First-principles data

When ordered Hg₀.₄Zn₀.₆Se₀.₈Te₀.₂ (R3m, No. 160) ((0001) in-plane biaxial strain of -1%) is calculated with Hartree-Fock, the strain energy Es is 1.845 meV/atom and the mean biaxial stress (tension positive) is -1.041 GPa. We ran HSE on HgMg₂SSe₂ (P3m1, No. 156) and found that its volume per atom is 26.1 Å³/atom. We ran MACE-MPA-0 (machine-learned potential) on Ba₂LaNbO₆ (R3̄, No. 148) ((0001) in-plane biaxial strain of +1.6%) and found that its volume per atom is 17.0 Å³/atom. Experiment gives unstrained Ba2LaNbO6 (C2/m) a volume of 16.10 Å³/atom (diffraction). When N₄Ti₃W (Pmm2, No. 25) is calculated with mBEEF, the net magnetization is 0.24 μB per atom. We ran GGA-PBEsol on Ni2AuAg (Fm-3m) and found that its computed band-gap energy is 0.00 eV. We ran GGA-PBEsol on Cu₄S₄Zr (I4̄2m, No. 121) ((110) in-plane biaxial strain of -0.8%) and found that its computed band-gap energy is 1.60 eV. When Cd₂HgSe₆Zn₃ (P3m1, No. 156) is calculated with GGA-PBEsol (remark: doubtful: the gap is so narrow that the bands may be inverted), the CBM effective mass is 0.04 m0. When CaO₄W (I4₁/a, No. 88) (sheared by +3.38% between the [110] and [001] axes) is calculated with PET-MAD-S 1.6 (machine-learned potential), the lowest Γ-point phonon frequency excluding acoustic modes (imaginary reported as negative) is 85.38 cm-1. When CuFe₂V (I4̄m2, No. 119) is calculated with vdW-DF-cx (remark: doubtful), the density of electronic states g(E) within roughly 0.2 eV on either side of the Fermi level is 0.800 states/eV per atom, the avg. Fermi velocity vF is 2.601 10⁵ m/s, the spin polarization near the Fermi level is -55.56 % and the largest on-site spin moment is 1.978 μ_B. We ran r²SCAN+D3(BJ)-ATM on Cs₄H₄SSe₃ (Cm, No. 8) and found that its mean electronic dielectric constant ε∞ is 2.806 and its static refractive index n(0) averaged over directions is 1.675. We ran SCAN on fcc Ca (+3% [111] uniaxial strain, lateral dimensions fixed) and found that its density of electronic states g(E) within roughly 0.2 eV on either side of the Fermi level is 1.161 states/eV per atom, its avg. Fermi velocity vF is 4.584 10⁵ m/s, its direction-averaged Drude plasma frequency is 4.742 eV, its basal-plane Drude plasma energy ħω_p is 4.800 eV, its unscreened plasma frequency along c is 4.624 eV and its ⟨ρλ⟩ (orientational average) is 12.40 10⁻¹⁶ Ω m². When Al₅C₃N (P6₃mc, No. 186) is calculated with GGA-PBEsol (remark: without LO-TO splitting), the highest Γ-point phonon frequency is 864 cm-1. As measured, Al5C3N (P63mc) has a highest zone-centre phonon of 855 cm⁻¹ (powder, Raman backscattering).